First-principles data

## Be$_2$MgN$_2$ (#164)
DFT-HSE06 results
computed minimum vertical gap between the valence and conduction bands: 6.56 eV

## PbFCl-type HoSF
DFT-HSE06 results
remark: 4f levels left out
computed minimum vertical gap between the valence and conduction bands: 2.12 eV

## HgN$_2$O$_6$ (#68)
DFT-HSE06 results
computed minimum vertical gap between the valence and conduction bands: 3.57 eV

## Rb2RaH4 (I-42d)
DFT-PBEsol results
computed minimum vertical gap between the valence and conduction bands: 2.72 eV

## Y4C2PI (R-3m)
r2SCAN+rVV10 results
computed minimum vertical gap between the valence and conduction bands: 0.39 eV

## LaPb$_2$O$_3$I (#11)
HSE06+D3 results
computed minimum vertical gap between the valence and conduction bands: 3.26 eV
crystallographic density D$_x$: 8.09 g/cc
decomposition energy (negative if stable): 20 meV atom⁻¹

## corundum-type In$_2$O$_3$ (#167)
DFT-r2SCAN results
computed minimum vertical gap between the valence and conduction bands: 1.84 eV
measured: In2O3 (Ia-3): band gap = 2.6 eV

## Cs2Ge2O3 (Pnma)
DFT-HSE06 results
computed minimum vertical gap between the valence and conduction bands: 3.78 eV

## Zr$_2$InCsO$_6$ (#71)
DFT-HSE06 results
computed minimum vertical gap between the valence and conduction bands: 5.49 eV

## Al$_2$Se$_3$ (#9), treated as non-magnetic
HSE06+D3 results
computed minimum vertical gap between the valence and conduction bands: 3.07 eV
crystallographic density D$_x$: 4.08 g/cc
measured: Al2Se3 (Cc): band gap = 3.1 eV; Al2Se3 (monoclinic, Cc): density = 3.91 g/cm³

## BeCaO$_2$ (#152)
DFT-HSE06 results
computed minimum vertical gap between the valence and conduction bands: 7.13 eV

## Mg$_2$Na$_3$SbO$_6$ (#12)
DFT-HSE06 results
computed minimum vertical gap between the valence and conduction bands: 5.28 eV